KAg(CN)2 (P-31c): calculated and measured properties

### Highest zone-center phonon (calculated without LO-TO splitting)
| source | value | notes |
|---|---|---|
| HSE06 | 2249 cm⁻¹ | calculated |
| measured | 2159 cm⁻¹ | single crystal, 295 K, Raman |

### Density
| source | value | notes |
|---|---|---|
| HSE06 | 2.27 g/cm³ | calculated |
| r²SCAN | 2.42 g/cm³ | calculated |
| measured | 2.364 g/cm³ | trigonal (F5_10) |
| measured | 2.36 g/cm³ | 298 K |

### Volume
| source | value | notes |
|---|---|---|
| r²SCAN | 22.72 Å³/atom | calculated |
| HSE06 | 24.25 Å³/atom | calculated |
| measured | 23.02 Å³/atom | diffraction |

### Formation energy
| source | value | notes |
|---|---|---|
| r²SCAN | -0.05 eV/atom | calculated |
| HSE06 | -0.011 eV/atom | calculated |
| measured | -16.3 kJ/mol, or -0.0282 eV/atom | formation enthalpy, 298.15 K |